Simulation summary

Compound & Space group & Case & Method & Remark & Result & expt. \\
\hline
Tl2HfSi3O9 & P63/m & - & DFT (r2SCAN) & - & mass per unit volume 6.24 g/cm³; energy relative to the most stable decomposition products -20 meV per atom; cohesive energy (E_coh) 6.13 eV atom⁻¹ & - \\
GeSiB5 & C2 & - & r²SCAN+rVV10 & - & E_f 0.09 eV atom⁻¹ & - \\
rhombohedral Bi2Te3 & R-3m & - & hybrid DFT (HSE06) & - & theoretical lowest direct bandgap 0.86 eV & smallest direct gap 0.18 eV \\
MgNb2O6 & R3 & - & hybrid DFT (HSE06) & - & theoretical lowest direct bandgap 4.96 eV & MgNb2O6 (Pbcn): optical gap 4.2 eV (single crystal, 15 K, optical absorption edge) \\
yttrium indium selenide (YInSe3) & R3m & - & ensemble Monte Carlo (on r²SCAN's valleys corrected by HSE06) & - & electron ⟨v⟩ over the first 50 nm travelled at F = 100 kV/cm 1.91 10⁷ cm/s; drift velocity of electrons in an electric field of 100 kV/cm 0.94 10⁷ cm/s & - \\
calcite-type InBO3 & R-3c & - & hybrid DFT (HSE06) & - & theoretical lowest direct bandgap 5.28 eV & - \\
Er2MoO6 & P2/c & - & DFT (r2SCAN) & 4f levels left out & theoretical lowest direct bandgap 2.81 eV & - \\
GeB4Se4 (0 0 1) surface & I-4 & - & r²SCAN+rVV10 & - & surface energy σ 0.96 J m-2 & - \\
gold gallium oxide (AuGaO2) & R-3m & temperature: 300 & hybrid DFT (HSE06) & - & component of the lattice thermal conductivity tensor along c at 300 K (DFT-HSE06, BTE) 30.74 W/m·K & - \\
silver magnesium gallium sulfide (AgMg2GaS4) & I-42m & - & hybrid DFT (HSE06) & - & theoretical VBM–CBM gap 3.27 eV & - \\
bismuth rhodium telluride (BiRhTe) & P213 & - & hybrid DFT (HSE06) & - & theoretical VBM–CBM gap 0.37 eV & - \\
BaSr3In5Ga3Ge15 & R3 & - & r²SCAN+rVV10 & - & mass per unit volume 5.61 g/cm³; energy relative to the most stable decomposition products 39 meV per atom; cohesive energy (E_coh) 3.67 eV atom⁻¹ & - \\
Au3Ge2Si3P6 (3 3 2) surface & I-43m & - & DFT (r2SCAN) & may be polar & surface energy σ 0.92 J m-2 & - \\
cadmium manganese aluminum fluoride (CdMnAlF7) & P21/m & - & r²SCAN+U & - & mass per unit volume 3.91 g/cm³; energy relative to the most stable decomposition products 39 meV per atom & - \\
strontium tantalum oxide (SrTa3O8) & Amm2 & - & DFT (r2SCAN) & - & B0 207 GPa & - \\
Hg2Ta2O7 pyrochlore & - & - & r²SCANh & - & E_f -2.16 eV atom⁻¹ & - \\